DFT results

1. BiPtSb (R3, No. 146), biaxially strained by -1% in the (0001) plane: PBE volume 25 Å³/atom
2. Ni4CoMn3 (Cmmm, No. 65), biaxially strained by -0.8% in the (001) plane: PBE longest distance from Co to its first shell of neighbours 2.680 Å, strain normal to the (001) plane 0.729 %
3. PbSiGeC (R3m, No. 160): PW91 density of states at the Fermi level 0.083 states/eV per atom
4. SiGe7 (Cm, No. 8), biaxially strained by +1% in the (010) plane: r2SCAN energy relative to the unstrained cell 2.271 meV/atom, mean in-plane stress, positive in tension 1.827 GPa
5. MgHfTiO5 (Amm2): r2SCAN hole mass (harmonic mean over directions) 3.049 m_e
6. Al2Ni (I4/mmm, No. 139): r2SCAN density 4.778 g/cm³, mean distance to the nearest neighbour 2.535 Å, lattice constant a 3.114 Å, lattice constant c 8.077 Å, mean distance from the Ni site to its 14 nearest neighbours 2.737 Å
7. Li3PS4 (I-42m, No. 121), +2% uniaxial deformation along [110]: PBEsol (remark: without LO-TO splitting) top optical phonon 528 cm-1
8. 1T-TiTe2 (P-3m1), +3% biaxial strain in the (0001) plane: PBE+D3(BJ) computed band gap 0.0 eV; vs expt.: unstrained TiTe2 (P-3m1): band gap 0 eV (metallic, no gap)
9. AuCu2AsTe4 (P-42m): PBEsol+D3 density of states within about 0.2 eV of the Fermi level 0.570 states/eV per atom
10. ZnMnTa (Ama2, No. 40): r2SCAN volume 14 Å³/atom
11. Sc2F3Br3 (R3, No. 146): PBE+D3(BJ) energy of formation -2.9 eV/atom
12. CdHg4Se5 (R3m): PBEsol energy of formation -0.3 eV/atom